DFT results

PBEsol predicts that Al3 As1 In1 P3 (No. 25) (at 1.5 GPa) (remark: without LO-TO splitting) has an ω_max(Γ) of 446 cm⁻¹. r²SCAN predicts that Al4 Ga1 N5 (No. 160) (at 2 GPa) (remark: without LO-TO splitting) has an ω_max(Γ) of 876 cm⁻¹. LDA predicts that K1 S5 Tl1 (No. 8) (remark: without LO-TO splitting) has an ω_max(Γ) of 464 cm⁻¹. PBEsol predicts that Br1 H1 I1 Rb1 (No. 6) (remark: without LO-TO splitting) has an ω_max(Γ) of 1422 cm⁻¹. optB88-vdW gives L10 CoPd (remark: without LO-TO splitting) an ω_max(Γ) of 220 cm⁻¹. Experiment gives Si0.5Ge0.5 (diamond-type random alloy, Fd-3m) a highest zone-centre phonon of 490 cm⁻¹ (film, 300 K, Raman scattering). r²SCAN gives Ge1 Si1 (No. 156) (+4.5% biaxial strain in the (0001) plane, other dimensions held) (remark: without LO-TO splitting) an ω_max(Γ) of 395 cm⁻¹. PET-OMAD-S (machine-learned potential) gives Zr2VB4 (Immm) (on the lattice of Ta2VB4) (remark: without LO-TO splitting) an ω_max(Γ) of 1051 cm⁻¹. PBEsol gives C1 Hf1 V1 (No. 31) (remark: without LO-TO splitting) an ω_max(Γ) of 660 cm⁻¹. r²SCAN predicts that Ba1 Cl1 O6 Rb1 Sr1 (No. 160) (remark: without LO-TO splitting) has an ω_max(Γ) of 688 cm⁻¹. PBEsol gives Nb3Mo2Rh (P4/mmm) (remark: without LO-TO splitting) an ω_max(Γ) of 256 cm⁻¹. HSE06+D3 predicts that ZnAsS3 (C2/m) (+1% biaxial strain in the (001) plane) (remark: without LO-TO splitting) has an ω_max(Γ) of 438 cm⁻¹. r²SCAN gives Be2Zn3S3Se2 (R3m) (remark: without LO-TO splitting) an ω_max(Γ) of 600 cm⁻¹. HSE12+SOC predicts that Al2 Cd1 (No. 225) (remark: without LO-TO splitting) has an ω_max(Γ) of 212 cm⁻¹. HISS predicts that zinc silicate (Zn2SiO4) (No. 74) (remark: without LO-TO splitting) has an ω_max(Γ) of 800 cm⁻¹. Experimentally, Cu1 In1 Se2 (I-42d) has a highest zone-centre phonon of 212 cm⁻¹ (unpolarised far-infrared reflectivity). optPBE-vdW predicts that Cu1 In1 Se2 (No. 166) (remark: without LO-TO splitting) has an ω_max(Γ) of 295 cm⁻¹. MEAM (force field) predicts that D022 VNi3 (+1.5% biaxial strain in the (001) plane, other dimensions held) (remark: without LO-TO splitting) has an ω_max(Γ) of 406 cm⁻¹. HSE06 gives S4 Te1 Zn5 (No. 160) (at 1.5 GPa) (remark: without LO-TO splitting) an ω_max(Γ) of 346 cm⁻¹. r²SCAN predicts that RbSiH2 (C2) (remark: without LO-TO splitting) has an ω_max(Γ) of 1939 cm⁻¹. PBEsol predicts that magnesium boron nitride (Mg3BN3) (No. 123) (remark: without LO-TO splitting) has an ω_max(Γ) of 1740 cm⁻¹. EAM (force field) predicts that Al1 Mo4 W3 (No. 47) (remark: without LO-TO splitting) has an ω_max(Γ) of 301 cm⁻¹. HSE06 gives Ir1 Ni1 (No. 221) (on the lattice of IrAl) (remark: doubtful; without LO-TO splitting) an ω_max(Γ) of 206 cm⁻¹. PBEsol gives IGZO (InGaZnO4) (No. 160) (at 2.5 GPa) (remark: without LO-TO splitting) an ω_max(Γ) of 640 cm⁻¹. PBEsol gives L12 TiPd3 (Pm-3m) (+1.5% uniaxial strain along [111]) (remark: without LO-TO splitting) an ω_max(Γ) of 225 cm⁻¹. PET-OMat-S (machine-learned potential) gives As2 In5 Sb3 (No. 44) (-4.5% biaxial strain in the (001) plane) (remark: without LO-TO splitting) an ω_max(Γ) of 208 cm⁻¹. PBEsol predicts that MgZn2Se2Te (Cmc21) (remark: without LO-TO splitting) has an ω_max(Γ) of 288 cm⁻¹. PET-OMat-S (machine-learned potential) gives In3AlAs4 (I-42m) (remark: without LO-TO splitting) an ω_max(Γ) of 323 cm⁻¹. PBEsol predicts that In6 Ir1 (No. 123) (remark: without LO-TO splitting) has an ω_max(Γ) of 160 cm⁻¹. When unstrained AlP (zincblende, F-43m) is measured, the zone-centre TO phonon is 54.5 meV. r²SCAN predicts that B3 aluminium phosphide (+3.6% uniaxial strain along [111], other dimensions held) (remark: without LO-TO splitting) has an ω_max(Γ) of 425 cm⁻¹. Experimentally, HgTe (zinc blende, F-43m) has a highest zone-centre phonon of 116 cm⁻¹ (film, 1.5 K, resonant Raman scattering). r²SCAN predicts that mercuric telluride (HgTe) (No. 136) (remark: without LO-TO splitting) has an ω_max(Γ) of 135 cm⁻¹. PBEsol predicts that Ba1 O8 Ta2 Ti1 (No. 164) (on the lattice of BaTiV2O8) (remark: without LO-TO splitting) has an ω_max(Γ) of 1059 cm⁻¹. PBEsol predicts that HfZr2SiO8 (I-42m) (remark: without LO-TO splitting) has an ω_max(Γ) of 828 cm⁻¹. r2SCAN+rVV10 predicts that P1 S3 Sn1 (No. 148) (-1% uniaxial strain along [11-20]) (remark: without LO-TO splitting) has an ω_max(Γ) of 561 cm⁻¹.